GGA-PBE predicts that Hf₃N₆Nb₂Zr [P3m1] ((0001) biaxial strain, ε = -2%) has a density of states within about 0.4 eV of the Fermi level of 0.327 states/eV per atom, an energy relative to the unstrained cell of 13.31 meV/atom and a mean in-plane stress, positive in tension of -8.735 GPa. GGA-PBEsol gives Al₂Ga₃Sb₅ [R3m] ([1-100] axis strained uniaxially by +1.5%) a mean transverse strain of -0.355 %. GGA-PBEsol gives AlAs₂Ga [P-4m2] ((001) biaxial strain, ε = -1.6%) a strain normal to the (001) plane of 1.519 %. GGA-PBE gives cristobalite-type boron phosphate ([110] axis strained uniaxially by -1%) a static permittivity of 5. SCAN gives pyrochlore KO₆Os₂ a density of states within about 0.4 eV of the Fermi level of 0.560 states/eV per atom. mBJ gives hexagonal GaInO₃ (ε_biax = +2% in the (0001) plane, all other strains zero) a mean electron mass of 0.30 electron masses. DFT-LDA gives As₂PYZn₃ [P-6m2] an energy of formation of -0.3 eV per atom. SevenNet-l3i5 (machine-learned potential) predicts that Sn7Si5 [P3m1] has a lowest optical phonon at the zone centre (negative if imaginary) of 18.62 cm⁻¹. DFT-LDA predicts that a free-standing 2D crystal of germanium selenide (uniaxial strain εxx = +1.5%, x ∥ shortest lattice vector) has an ionization potential of 4.5 eV. GGA-PBE gives paramelaconite (Cu₄O₃) (ε_biax = -4.5% in the (001) plane, all other strains zero) a mean distance to the nearest neighbour of 1.843 Å, a shortest distance from Cu to its first shell of neighbours of 1.816 Å and a longest distance from Cu to its first shell of neighbours of 1.945 Å. PBE+D3(BJ) gives a free-standing 2D crystal of lead iodide (ε_biax = +1% in plane) an ionization potential of 6.4 eV. MACE-MPA-0 (machine-learned potential) predicts that GeSi [R3m] ((11-20) biaxial strain, ε = -1%) has a volume of 21 Å³ per atom. r²SCAN gives ZnTe [F-43m] a volume of 28 Å³ per atom. In experiments on it, the volume is 28.08 Å³/atom (diffraction). GGA-PBEsol predicts that tungsten phosphide [P-6m2] (remark: without LO-TO splitting) has a top optical phonon of 409 cm⁻¹. PBE0@PBE gives In3GaO6 [R3] (+2% biaxial strain in the (0001) plane) a calculated band gap of 3.1 eV. SevenNet-l3i5 (machine-learned potential) gives PtPd2TiSi4 [Pm] (remark: doubtful: it relaxed to a cell whose proportions differ from the given one's by over 8%) a lowest optical phonon at the zone centre (negative if imaginary) of 74.63 cm⁻¹. GGA-PBE gives Hf2ZrSiO8 [Amm2] an energy of formation of -3.1 eV per atom. SevenNet-l3i5 (machine-learned potential) gives AlGa₂GdO₆ [Cm] a bulk modulus of 125 GPa. r²SCAN predicts that CsFeS₂ [Immm] has a volume of 30 Å³ per atom. Experiment gives it a volume of 28.79 Å³/atom (diffraction). PBE+D3(BJ) predicts that AlScO3 [P3m1] (remark: without LO-TO splitting) has a top optical phonon of 790 cm⁻¹. LDA (VWN) gives ScSbSe2Te2 [P-6m2] a calculated band gap of 0.0 eV. PET-OMat-S+D3(BJ) (machine-learned potential) gives 2H-gallium antimonide a lowest optical phonon at the zone centre (negative if imaginary) of 36.95 cm⁻¹. GGA-PBEsol gives AlAs₃In₆Sb₄ [Cm] (pressurized to 0.5 GPa) a lattice constant a of 7.674 Å, a lattice constant b of 4.430 Å, a lattice constant c of 25.45 Å, a density of 5.509 g/cm³, a mean distance to the nearest neighbour of 2.671 Å and a mean distance from the As site to its 4 nearest neighbours of 2.666 Å. GGA-PBEsol predicts that AlGaN₂ [R3m] has a volume of 12 Å³ per atom. DFT-LDA gives Ge₇Pb₅ [P3] a volume of 28 Å³ per atom. GGA-PBEsol gives TaNbN2 [P-6] (-4.5% uniaxial strain along [0001]) a density of states within about 0.4 eV of the Fermi level of 0.118 states/eV per atom. r²SCAN gives Co₂Cu₃ [R-3m] a density of states within about 0.2 eV of the Fermi level of 0.553 states/eV per atom, a spin polarisation near the Fermi level of -49.93 % and a largest spin moment on one atom of 1.958 μB. GGA-PBE gives HfSi₄V [Amm2] a density of states within about 0.2 eV of the Fermi level of 0.615 states/eV per atom. AM05 predicts that MoTaW₂ [P2/m] (remark: doubtful: it includes the strain energy of another functional's geometry) has an energy of formation of -0.1 eV per atom. PBE+D3(BJ) gives Sr3NBi [Pm-3m] a volume of 29 Å³ per atom. GGA-PBEsol gives ε-vanadyl phosphate [Cc] a density of 3.280 g/cm³, a mean distance to the nearest neighbour of 1.554 Å, a lattice constant a of 7.230 Å, a lattice constant b of 7.009 Å, a lattice constant c of 7.257 Å and a β of the conventional cell of 116.9 °. Experiment gives it a = 7.266, b = 6.891, c = 7.263 Å (epsilon, monoclinic, powder XRD, on the paper's own axes). GW (G₀W₀@PBE) gives B₂GaN₄Sc [P-42m] ([110] axis strained uniaxially by +1.6%) a calculated smallest direct gap of 3.694 eV.